DFT results

We ran LDA on neutral copper at an interstitial site in lithium manganese fluoride LiMnF3 (space group P6322, hexagonal) (30-atom cell) (remark: not the ground state) and found that its theoretical widest band gap in the vicinity of the Fermi level is 0.806 eV and its theoretical E_gap (HOMO-LUMO) is 0.000 eV.

We ran RPBE on a tellurium dopant on a chlorine site in a sheet of lead chloride PbCl2 (12.5% Te) and found that its theoretical widest band gap in the vicinity of the Fermi level is 2.358 eV and its theoretical E_gap (HOMO-LUMO) is 0.000 eV.

We ran LDA on a neutral gallium-on-aluminum antisite (site 2 of 3) in ordered Al1.5Ga0.5O3 (space group R3, rhombohedral) (40-atom cell) and found that its theoretical widest band gap in the vicinity of the Fermi level is 4.669 eV and its theoretical E_gap (HOMO-LUMO) is 4.669 eV. In experiments on Al1.5Ga0.5O3 (alloy, R-3c), the band gap is 7.88 eV (film, XPS energy-loss onset).

When a potassium dopant on a rubidium site in ordered Rb0.5Na0.5H (space group P4/mmm, tetragonal) (1 in 8) is calculated with PBE, the theoretical widest band gap in the vicinity of the Fermi level is 2.127 eV and the theoretical E_gap (HOMO-LUMO) is 2.127 eV.